DFT results

Q: What does PBE+D3(BJ) give for CdI2-type HfSe2 ((0001)-plane biaxial strain: +1%)?
A: The atomic volume is 24.6 A^3/atom.

Task: estimate the PET-OMat-S (machine-learned potential) result for PtNi6CuAl8 intermetallic (space group No. 47) (under uniaxial strain of -1.5% in the [001] direction).
Answer: atomic volume 12.5 A^3/atom

Task: estimate the PET-OMat-S+D3(BJ) (machine-learned potential) result for Zr2I3Br3 (space group No. 6) (under 0.5 GPa).
Answer: atomic volume 32.5 A^3/atom

Q: What does GFN1-xTB (tight binding) give for alpha-Bi2Se3?
A: The atomic volume is 25.7 A^3/atom.
As measured, it has a volume of 28.38 Å³/atom (diffraction).

Q: What does r2SCAN+D3(BJ) give for the lithium copper bromide LiCuBr2 (space group No. 115) ((001)-plane biaxial strain: -0.75%)?
A: The atomic volume is 22.3 A^3/atom.

Task: estimate the vdW-DF-cx result for Li4PCl (space group No. 166).
Answer: atomic volume 18.6 A^3/atom

Q: What does rigid-ion Morse (force field) give for TiSiO4 (space group No. 3) (under uniaxial strain of -3% in the [001] direction)?
A: The atomic volume is 15.2 A^3/atom.

Task: estimate the CHGNet 0.3.0 (machine-learned potential) result for the hafnium vanadium oxide HfVO4 (space group No. 123).
Answer: atomic volume 10.1 A^3/atom

Q: What does DFT-PBE give for Ge3Sn (space group P3m1)?
A: The atomic volume is 26.9 A^3/atom.

Task: estimate the MACE-MPA-0 (machine-learned potential) result for TiRhCoAl (space group P4mm).
Answer: atomic volume 13.4 A^3/atom

Q: What does DFT-PBE give for the chromium telluride Cr5Te8 (space group No. 164)?
A: The atomic volume is 25.6 A^3/atom.

Task: estimate the TPSS result for ε-FeSi ((111)-plane biaxial strain: +2%).
Answer: atomic volume 11.0 A^3/atom